{"compound": "cubic KSF", "space_group": "Fm-3m", "experiment": "optical gap = 9.6 eV (powder, 7.3 K, exciton peak in synchrotron VUV luminescence excitation spectrum)", "method": "HSE06", "calculated energy gap [eV]": 9.93}